Computed values

compound & symmetry & functional & result & measured \\
\hline
Br3InSn & Cmcm & r2SCAN+rVV10 with independent particles and HSE06's gap, at long wavelengths & long-wave birefringence by independent particles 0.101; long-wave refractive index by independent particles 2.46 & - \\
SrAgH & Cmcm & r2SCAN meta-GGA & volume 21.2 Å³/atom & - \\
germanium monosulfide (GeS) & C2/m & r2SCAN+D4 & volume 23.9 Å³/atom & GeS (Pnma): volume 20.48 Å³/atom (diffraction) \\
BaCs3SbTe & P3m1 & r2SCAN+rVV10 & theoretical band gap 1.50 eV & - \\